DFT results

Task: estimate the r2SCAN meta-GGA result for NbSi in Cmmm.
Answer: volume 15.7 Å³/atom

Task: estimate the HSEsol result for TaMoCo3Cu in R3m.
Answer: volume 12.8 Å³/atom

Task: estimate the WC result for Ni3AgIn5 in I-4m2.
Answer: density of states within about 0.2 eV of the Fermi level 0.510 states/eV per atom

Task: estimate the SCAN+rVV10 result for AmSb in R-3m.
Answer: density of states within about 0.4 eV of the Fermi level 2.241 states/eV per atom and largest spin moment on one atom 6.603 μB

Q: What does vdW-DF3-opt2 give for Ba2Au6In in Fm-3m (remark: doubtful: it includes the strain energy of another functional's geometry)?
A: The energy of formation is -0.55 eV/atom.

Q: What does EAM (force field) give for NiCu5Al4 in P3m1?
A: The lowest optical phonon at the zone centre (negative if imaginary) is 27.21 cm⁻¹.

Q: What does BEEF-vdW give for Mg3Hg4Se2Te5 in R3m (-1.6% uniaxial strain along [0001])?
A: The energy relative to the unstrained cell is 1.247 meV/atom and the uniaxial stress, positive in tension is -0.717 GPa.

Task: estimate the PET-OMat-S (machine-learned potential) result for In5GaNAs5 in Cm.
Answer: energy of formation -0.12 eV/atom

Task: estimate the TM result for WS3 in Pbcn (at a pressure of 0.5 GPa).
Answer: mean electron mass 0.38 m_e

Task: estimate the rev-vdW-DF2 result for Sr2NiO2Br2 in I4/mmm (opposite spins on successive (001) layers).
Answer: net moment 0.00 μB/atom

Task: estimate the r²SCAN0 result for orthorhombic Ta3N5.
Answer: theoretical band gap 3.17 eV

Task: estimate the r2SCAN meta-GGA result for Ti3GaN in Cmcm.
Answer: lowest optical phonon at the zone centre (negative if imaginary) 140.4 cm⁻¹

Task: estimate the rev-vdW-DF2 result for Ti2Pt3S4Se6 in P3m1.
Answer: density of states within about 0.4 eV of the Fermi level 0.384 states/eV per atom

Task: estimate the r2SCAN meta-GGA result for Ag2ZnGeS2Se2 in Fmm2.
Answer: energy of formation -0.41 eV/atom

Task: estimate the r2SCAN meta-GGA result for ZnNbF6 in Fm-3m (-1.5% biaxial strain in the (001) plane).
Answer: volume 15.5 Å³/atom

Q: What does MACE-MPA-0 (machine-learned potential) give for Nb2Rh2GaBi in I-42d?
A: The lowest optical phonon at the zone centre (negative if imaginary) is 84.94 cm⁻¹.

Q: What does DFT (PBEsol) give for CaZn2S3 in C2/m?
A: The theoretical smallest direct gap is 1.662 eV.

Q: What does PET-MAD-S 1.6 (machine-learned potential) give for ordered Nb0.3Ta0.7 in C2/m?
A: The energy of formation is 0.00 eV/atom.

Q: What does DFT (PBEsol) give for Si3Ge4 in C2/m (at a pressure of 1 GPa)?
A: The volume is 21.4 Å³/atom.

Task: estimate the r2SCAN meta-GGA result for Cs2SnF2Br4 in C2/m.
Answer: energy of formation -2.02 eV/atom

Q: What does r2SCAN meta-GGA give for W2Pt2AlCu in P2_1/m (-3% biaxial strain parallel to (001))?
A: The strain normal to the (001) plane is 3.280 %.

Q: What does r2SCAN meta-GGA give for β-BiFeO3 in Pnma (at 6 GPa) (remark: not the ground state)?
A: The largest spin moment on one atom is 4.137 μB.
In experiments on BiFeO3 (R3c), the ordered moment is 3.9 μB (for Fe, give or take 0.2, including the spin that spreads onto neighbouring oxygen, at 5 K, by inelastic neutron scattering, on a single crystal).

Q: What does r2SCAN meta-GGA give for ordered In0.5Al0.5P0.5As0.5 in Cm?
A: The theoretical band gap is 1.58 eV.

Q: What does SOGGA11 give for SnC14Si in R3m (remark: doubtful: it includes the strain energy of another functional's geometry)?
A: The energy of formation is 0.63 eV/atom.